crystal, space group, system, method, remark, result, observed
ScInZn₂Rh₂O₈, C2/m, -, DFT (PBEsol), -, incompressibility 171 GPa, -
Al₂SiTe, I4̄2d, -, DFT (PBEsol), -, single-crystal elastic constant C13 42.86 GPa; single-crystal elastic constant C33 86.53 GPa; single-crystal elastic constant C44 36.65 GPa; ν_VRH 0.281; polycrystalline P-wave velocity 5.359 km/s; transverse sound velocity vt of the polycrystalline aggregate 2.959 km/s, -
MoTe₂, P6̄m2, -, DFT-LDA, doubtful: it includes the strain energy of another functional's geometry, ΔEf -0.20 eV/atom, "MoTe2 (P21/m): formation enthalpy = -84 kJ/mol (powder, 298.15 K, quoted from O'Hare and Hope)"
ordered Nb₀.₂₅Ta₀.₇₅, Immm, at 8 GPa, DFT-LDA, without LO-TO splitting, top zone-centre optical mode 206 cm⁻¹, -
Be₂Si₂Bi₃Sb, C2, -, DFT (PBEsol), -, ΔEf 0.27 eV/atom, -
KRuSe₂, R3m, -, DFT (PBEsol), -, electronic density of states near the Fermi level (within about 0.2 eV) 0.940 states/eV per atom; average Fermi velocity 2.041 10⁵ m/s; VRH shear modulus G 25.66 GPa; VRH Young's modulus 67.17 GPa; single-crystal elastic constant C11 103.5 GPa; single-crystal elastic constant C12 55.58 GPa, -
Ti₂MoPd₃Ge₃, Amm2, -, DFT (PBEsol), without LO-TO splitting, top zone-centre optical mode 272 cm⁻¹, -
B2AlInPAs3, Cm, -, DFT-LDA, -, volume 18.1 Å³/atom, -
ordered Hf₀.₇₅Ti₀.₂₅C, I4/mmm, -, PET-OMat-S (machine-learned potential), -, incompressibility 232 GPa, -
Ge₃S₃SeTe₂, P31m, on the lattice of Hf3S3SeTe2, rVV10, -, lowest optical phonon frequency at Γ (imaginary shown as negative) -34.59 cm⁻¹, -
NaInZrSe₃, P2₁/m, -, DFT (PBEsol), doubtful: the gap is so narrow that the bands may be crossed or inverted, calculated smallest direct gap 0.409 eV, -
ordered In₀.₅Ga₀.₂₅Al₀.₂₅P₀.₇₅Sb₀.₂₅, Cm, "+2% biaxial strain in the (001) plane, other dimensions held", PET-OMAD-S (machine-learned potential), -, strain energy 8.325 meV per atom; half-trace of the in-plane stress tensor (compression negative) 2.578 GPa, -
ScAlO₃, Pmc2₁, on the lattice of YAlO3, HISS+SOC, -, calculated smallest direct gap 6.102 eV, -
GaAl2P3, Imm2, -1% uniaxial strain along [100], DFT (PBEsol), -, static dielectric constant ε0 11.2, -
NiRh3Zr8, P422, -, HSE06 hybrid DFT, -, calculated E_gap 0.00 eV, -
Y2Cl2I3Br, P1, -, HSE06+D3, -, density 3.622 g/cm3; mean nearest-neighbor separation 2.803 Å; lattice parameter a 7.133 Å; cell length b 7.424 Å; lattice constant c 7.279 Å; mean separation ⟨d⟩ between bromine and its 2 closest neighbors 2.799 Å, -